Calculations on the (100) surface of HfTiV2O8 (space group Cmmm) (9.7 Å film) with HSE06 (remark: doubtful) yield a theoretical Eg of 1.68 eV. Calculations on a slab cut parallel to the (101) plane of Sr6Sb3O2 (≈15-Å-thick layer with the outermost O substituted by C, indices in the ordered crystal's lattice basis) with HSE06 yield a theoretical Eg of 0.00 eV. Calculations on Sc2TaC2 (space group C2/c, No. 15) with vdW-DF-cx yield a theoretical Eg of 0.00 eV. With HSE06, we obtain for a (100) film of CaAu2Si2 (about 11 Å thick, with Cu for the outermost Au) a theoretical Eg of 0.00 eV. With HSE06, we obtain for HfNb2B4 (space group Immm) a theoretical Eg of 0.00 eV. Calculations on Bi2AlGaO6 (space group Pcc2, No. 27) with DSH (remark: doubtful: the k-points may have missed a band edge, or a crossing of bands) yield a theoretical Eg of 4.03 eV. Calculations on the (110) surface of RhAuGa3 (space group C2/m) (8.7 Å film) with HSE06 yield a theoretical Eg of 0.00 eV. With r2SCAN, we obtain for the (100) surface of Pd7InSb2 (space group I4/mmm, No. 139) (slab thickness = 6.0 Å) a theoretical Eg of 0.00 eV. Calculations on a slab cut parallel to the (10-10) plane of La3CoAl3Si2 (≈12-Å-thick layer with the outermost La substituted by Lu, indices in the ordered crystal's lattice basis) with HSE06 yield a theoretical Eg of 0.00 eV. Calculations on Li3TaO4 (lithium orthotantalate) (space group C2/m, No. 12) with HISS+SOC yield a theoretical Eg of 5.12 eV. In the lab, Li3TaO4 (alloy, Fm-3m) shows a band gap of 4.65 eV. Calculations on the (110) surface of Co4PtNi (space group Pmm2, No. 25) (slab thickness = 8.2 Å) with r2SCAN yield a theoretical Eg of 0.00 eV. Calculations on RaAg2SiS4 (space group I222) with HSE06 yield a theoretical Eg of 2.05 eV. Calculations on MgCdZnS3 (space group P63mc) with HSE03 yield a theoretical Eg of 2.62 eV. With r2SCAN, we obtain for the (010) surface of Ir5Pt (space group Cmmm, No. 65) (slab thickness = 17.3 Å) a theoretical Eg of 0.00 eV. With EV93, we obtain for a (11-20) film of TlCdInBr6 (about 10 Å thick, with I for the outermost Br) a theoretical Eg of 2.78 eV. Calculations on the (10-10) surface of Y2Pd6Sb3 (space group P-62m, No. 189) (slab thickness = 13.1 Å) with HSE06 yield a theoretical Eg of 0.00 eV. Calculations on ZrPt6Zn5 (space group Cmmm, No. 65) with r2SCAN+SOC yield a theoretical Eg of 0.00 eV. With HSEsol, we obtain for a (100) film of BaGaAlTe4 (about 8 Å thick (on the ordered crystal's own axes), with S for the outermost Te) a theoretical Eg of 2.98 eV. With HSE06, we obtain for CrNiMo2B2 (space group Pnc2, No. 30) a theoretical Eg of 0.00 eV. Calculations on TaNb2Mo3 (space group Cmmm, No. 65) with HISS+SOC yield a theoretical Eg of 0.00 eV. With SOGGA, we obtain for the (100) surface of Y4SiAs2Se (space group I-4m2) (8.6 Å film) a theoretical Eg of 0.00 eV. Calculations on SrYAu2Al2 (space group Pmn21, No. 31) with r2SCAN+rVV10 yield a theoretical Eg of 0.00 eV. Calculations on the (11-20) surface of Ta2W3Mo4 (space group P-3m1) (6.7 Å film) with PBEsol yield a theoretical Eg of 0.00 eV. Calculations on a two-dimensional (2D) nanosheet of Hf3VTe8 (space group R-3m, No. 166) (number of layers: 2) with rev-vdW-DF2 yield a theoretical Eg of 0.00 eV. With HISS, we obtain for the (010) surface of WMoGe2Si2 (space group Amm2) (4.6 Å film) a theoretical Eg of 0.00 eV. Calculations on the (100) surface of BaScAu (space group P4/nmm) (9.6 Å film) with HSE06 yield a theoretical Eg of 0.00 eV. Calculations on the (10-10) surface of SrTe (strontium telluride) (space group P63/mmc, No. 194) (slab thickness = 4.0 Å) with GW (G₀W₀@r2SCAN) yield a theoretical Eg of 4.01 eV. Experiment gives bulk SrTe (Fm-3m) a smallest direct gap of 3.6 eV (optical spectroscopy). With HSE06, we obtain for the (110) surface of Ca2Ag (space group Pnma, No. 62) (slab thickness = 5.3 Å) a theoretical Eg of 0.00 eV. Calculations on Rh6Al6Si2Ge (space group R-3, No. 148) with HISS yield a theoretical Eg of 0.00 eV. Calculations on La2Ir2RhHg (space group C2/m, No. 12) with PBEsol+DMFT yield a theoretical Eg of 0.00 eV. Calculations on the (100) surface of Ta8Ag (space group I4/mmm, No. 139) (slab thickness = 9.6 Å) with r2SCAN+SOC yield a theoretical Eg of 0.00 eV. With r2SCAN, we obtain for the (001) surface of CeSF (cerium fluorosulfide) (space group P4/nmm, No. 129) (slab thickness = 13.8 Å) a theoretical Eg of 0.00 eV. In the lab, bulk CeSF (P4/nmm) shows an optical gap of 2.08 eV (at an unstated temperature, by optical spectroscopy).